Task: estimate the optB86b-vdW result for rock-salt SnSb in Fm3̄m (+2% uniaxial deformation along [111]) (remark: doubtful: the k-mesh, or the interpolation on it, may be too coarse).
Answer: DOS within ~0.2 eV of E_F 0.482 states/eV per atom and average v_F 13.01 10⁵ m/s

Task: estimate the r²SCAN result for YLuTa₂O₈ in C2.
Answer: calculated band gap 4.57 eV

Q: What does r²SCAN give for Mg2CdZn2O5 in R3m (+3% uniaxial strain along [0001])?
A: The volume is 12.8 Å^3/atom.

Q: What does r²SCAN give for tetragonal Cu₂S?
A: The volume is 14.6 Å^3/atom.
Experiment gives it a volume of 15.02 Å³/atom (diffraction).